Computed values

Experiment gives bulk ZnCaOS (P63mc) a band gap of 4.27 eV (powder, diffuse reflectance). When the (11-20) surface of ZnCaOS (P6_3mc) (3.7 Å thick film) is calculated with r2SCAN, the computed band gap is 3.58 eV.
We ran BEEF-vdW on a (100)-oriented film of AlGaZn2La (~10 Å thick ({100} of the parent tetragonal lattice), outermost Al replaced by Pb) and found that its density of states within about 0.2 eV of the Fermi level is 0.515 states/eV per atom.
Measurements on ZnCu2GeS4 (I-42m) find a band gap of 2.25 eV (stannite, 300 K, direct). When stannite-type ZnCu2GeS4 is calculated with r2SCANh, the computed widest gap near the Fermi level is 1.478 eV and the computed gap between filled and empty levels is 1.478 eV.
When the (100) surface of GaIn3ScN5 (Imm2) (6.9 Å thick film) is calculated with HSE06 (remark: doubtful: the cells may differ in a second way, such as a distortion that only some of them made, so their differences needn't come from the stated change), the electron affinity is 4.10 eV.
When Al2In3P2As3 (Imm2) is calculated with r2SCAN, the formation energy is -0.48 eV per atom.
We ran rVV10 on a neutral Ga vacancy in GaAlSe3 (R3c) (30-atom cell, from the pure elements) (remark: doubtful: it includes the strain energy of another functional's geometry) and found that its formation energy is 2.63 eV.
When Ni7Pd5 (C2/m) is calculated with PBEsol, the density of states within about 0.4 eV of the Fermi level is 1.520 states/eV per atom, the spin polarisation near the Fermi level is -62.60 % and the largest spin moment on one atom is 0.800 μB.
We ran PET-OMAD-S (machine-learned potential) on the (001) surface of Sn6Ru4Ca (I-42m) (14.7 Å thick film) and found that its surface energy is 1.48 J/m².